DFT results

Calculations on Li₂TaSbO₆ [#146] (at 3 GPa) with MACE-MPA-0 (machine-learned potential) yield a volume of 11 Å3/atom. With r2SCAN, we obtain for Ag₂CuSn [#187] (at 12 GPa) a volume of 16 Å3/atom. With rev-vdW-DF2, we obtain for rock-salt ZrN a volume of 12 Å3/atom. Experimentally, it has a volume of 11.99 Å³/atom (diffraction). With PBEsol, we obtain for Ba2InTaO6 [P4/mmm] (-0.5% biaxial strain in the (110) plane) a volume of 14 Å3/atom. With PBE, we obtain for MgCdZn₂O₄ [#156] (-2% [112̄0] uniaxial strain) a volume of 13 Å3/atom. Calculations on PbGe₇ [#25] with PBEsol yield a volume of 25 Å3/atom. With MACE-MPA-0 (machine-learned potential), we obtain for body-centered cubic Ta a volume of 18 Å3/atom. When it is measured, the volume is 18.01 Å³/atom (diffraction). Calculations on MoSSe [#187] (P6̄m2-ordered, unlike-pair fraction 30%) with PET-OMAD-S+D3(BJ) (machine-learned potential) yield a volume of 17 Å3/atom. Calculations on 24R-SiC [R3m] (-1.2% uniaxial strain along [1-100]) with Tersoff (force field) yield a volume of 10 Å3/atom. When unstrained SiC (24-layer polytype, R3m) is measured, the volume is 10.37 Å³/atom (diffraction). With PET-OMat-S+D3(BJ) (machine-learned potential), we obtain for Lu₂CdS₄ thiospinel a volume of 24 Å3/atom. Measurements on it find a volume of 23.41 Å³/atom (diffraction). With PET-MAD-S 1.6+D3(BJ) (machine-learned potential), we obtain for WMoSe₂Te₂ [#156] a volume of 23 Å3/atom. With rigid-ion Morse (force field), we obtain for FeScO₃ [#155] (at 4 GPa) a volume of 11 Å3/atom. Calculations on V [Im-3m] with PBEsol yield a volume of 13 Å3/atom. In the lab, V (Im-3m) shows a volume of 13.85 Å³/atom (300 K, diffraction). Calculations on WMoSTe₃ [#164] with rev-vdW-DF2 yield a volume of 23 Å3/atom. Calculations on TiWN [Cm] with PET-OMAD-S (machine-learned potential) yield a volume of 12 Å3/atom. Calculations on SrLaFeO₄ [#63] with PBE yield a volume of 14 Å3/atom.